Computed values

crystal, symmetry, case, theory, remark, result, lab value
Y15RuO16(O2)8, Cm, (20-1) surface, r2SCAN, may be polar, specific surface energy 1.2 J m⁻², -
α-Ga4GeO8, C2/m, (20-1) surface, "HSE06, as a correction to r2SCAN+rVV10", -, ionisation energy calculated with HSE06 10.12 eV; electron affinity (EA) from the HSE06 hybrid functional 5.80 eV, -
ordered LaIn0.125Al0.875O3, "Pm-3m, no. 221", -, HSE06, -, formation energy -3.3 eV per atom, -
AgLi3Sn, "R3m, no. 160", neutral vacant Sn site, r2SCAN+rVV10, -, change in total cell magnetization due to one vacancy 0.00 μB, -
ClF3Nb8O28Ta4, "Cmmm, no. 65", -, HSE06, -, formation energy -2.8 eV per atom, -
HgK2Se4Sn, "I-42m, no. 121", -, r2SCAN+rVV10, -, crystallographic density D_x 5.27 g/cc; formation energy with respect to competing phases -27 meV/atom; cohesive energy of the solid 2.97 eV per atom, HgK2Se4Sn (tetragonal): density 5.237 g/cm³ (calculated from X-ray cell)
CCPS (CuCrP2S6), "P21/c, no. 14", -, r2SCAN+rVV10, -, sliding barrier ΔE_slide 2.07 meV Å⁻²; interlayer sliding barrier (at the harder gap if there are two) 2.07 meV Å⁻², -
CaPbSe2, "R-3m, no. 166", -, HSE06 with spin-orbit coupling, -, computed band gap 1.5 eV, -
AgInTe3Zn, "C2221, no. 20", (031)-oriented surface, r2SCAN+rVV10, -, specific surface energy 0.4 J m⁻², -
BiTeTh, "P4/nmm, no. 129", -, r2SCAN, -, shear elastic modulus 30 GPa; Young's modulus 80 GPa, -
MoNi3, Pmmn, -, r2SCAN, -, V/N 12 Å³ per atom, volume 11.90 Å³/atom (diffraction)
yttrium oxyhydroxide (YO(OH)), "P21/m, no. 11", -, r2SCAN+rVV10, -, crystallographic density D_x 4.63 g/cc; formation energy with respect to competing phases -25 meV/atom; cohesive energy of the solid 5.99 eV per atom, -
Li2VSiO5, P4/nmm, -, r2SCAN, -, magnetic moment per atom 0.0 μB/atom, -
B2Mg2Rh5V, "P4/mbm, no. 127", -, r2SCAN+rVV10, -, shear elastic modulus 101 GPa; Young's modulus 262 GPa, -
BiLiRh2, "Fm-3m, no. 225", -, r2SCAN, -, crystallographic density D_x 11.25 g/cc; cohesive energy of the solid 3.98 eV per atom; D(E_F) 0.52 per eV per atom, -
ordered Sr2Ta0.125Nb0.875O3N, "Amm2, no. 38", -, r2SCAN, -, magnetic moment per atom 0.0 μB/atom, -
MgCdGe2P4, I-4, -, "the study of doping limits (r2SCAN, against HSE06's band edges)", -, "n-type pinning energy below the CBM 0.43 eV; lowest Fermi level attainable by p-type doping, referenced to the VBM 0.30 eV", -
Zr5O2N, C2/c, -, r2SCAN, -, magnetic moment per atom 0.0 μB/atom, -
CdIn2Se4, I-42m, -, DD-RSH-CAM with spin-orbit coupling, -, computed band gap 1.9 eV, CdIn2Se4 (phase not stated): band gap 1.55 eV (298 K)
AlHf4N3, P63/mmc, (10-12) surface, r2SCAN, -, E_vac − E_F 3.3 eV, -
AgAlGeTe4, "I-4, no. 82", -, r2SCAN, -, formation energy -0.3 eV per atom, -
AsSe2Te, "P1, no. 1", -, optB86b-vdW, -, formation energy 0.0 eV per atom, -
Cd2HgS3, "Cc, no. 9", -, r2SCAN, -, electronic contribution to the dielectric constant from r2SCAN 6.58, -
CsB3O5, P212121, -, r2SCAN, -, crystallographic density D_x 3.22 g/cc; formation energy with respect to competing phases 6 meV/atom; cohesive energy of the solid 6.30 eV per atom, density 3.357 g/cm³ (single crystal)
Bi16Mg7O48Tl, "Fmmm, no. 69", -, PBEsol, -, shear elastic modulus 61 GPa; Young's modulus 158 GPa, -
Sr16TiGe15O48, Fm-3m, no spin, r2SCANh, -, formation energy -2.5 eV per atom, -
Ca4CeN4, "C2/m, no. 12", (101)-oriented surface, r2SCAN, -, specific surface energy 0.8 J m⁻², -
CuGa3Sr2, "Fmmm, no. 69", -, r2SCAN, -, V/N 25 Å³ per atom, -
Mo12Si23V, "P1, no. 1", -, r2SCAN, -, formation energy -0.4 eV per atom, -
RbCd(NO3)Cl2, P63/mmc, (10-12) surface, r2SCAN+rVV10, -, semilocal ionization energy 7.84 eV; electron affinity χ from a semilocal functional 3.90 eV, -
GaHfRh, "Pnma, no. 62", (210)-oriented surface, r2SCAN, -, E_vac − E_F 4.2 eV, -
Ag16Al8BiGa7Se32, "I-4, no. 82", -, HSEsol, -, computed band gap 1.4 eV, -